* TiVCr2N4 (space group Pmmm), at 6 GPa: HSE06 (remark: doubtful) maximum local spin moment 2.706 μ_B
* RaCrS2 (space group P4/nmm), spins alternating (100) planes: SCAN maximum local spin moment 3.568 μ_B
* tetragonal CeMnCuGe₂ (space group I4̄m2, no. 119): MS-PBEl maximum local spin moment 3.516 μ_B
* tetragonal MnPd (space group P4/mmm, no. 123): PBEsol+SOC (remark: not the ground state) maximum local spin moment 3.842 μ_B, maximum absolute m_orb over all atomic sites 0.029 μ_B [experimental value: MnPd (CuAuI type, P4/mmm): ordered moment = 4.4 μB (for Mn, 298 K, neutron diffraction)]
* monoclinic MoMnBr₅ (space group C2/c, no. 15): rMS-RPBEl maximum local spin moment 4.416 μ_B
* cubic Cs₂LiFeCl₆ (space group Fm3̄m, no. 225): WC (remark: not the ground state) maximum local spin moment 3.898 μ_B
* cubic Rb₂LiNiF₆ (space group Fm3̄m, no. 225), spins antiparallel between neighbouring (111) planes: PBEsol maximum local spin moment 0.780 μ_B, ΔE relative to the ferromagnetic (FM) start 17.57 meV per Ni atom
* monoclinic CaCoF₅ (space group C2/m, no. 12): PBEsol maximum local spin moment 3.039 μ_B
* tetragonal TaCoCu₂Al₄ (space group P4/mmm, no. 123): r2SCAN (remark: doubtful) maximum local spin moment 1.282 μ_B
* rhombohedral CrSbF₆ (space group R3̄, no. 148): r2SCAN maximum local spin moment 2.861 μ_B
* monoclinic Na₂MnF₆ (space group C2/m, no. 12), lattice parameters set to Ag₂MnF₆ values: vdW-DF-C09 maximum local spin moment 2.659 μ_B
* rhombohedral Ca₃Co₂O₆ (space group R3̄c, no. 167): r2SCAN maximum local spin moment 2.898 μ_B [experimental value: ordered moment = 5.25 μB (trigonal, single crystal, for Co, magnetometry)]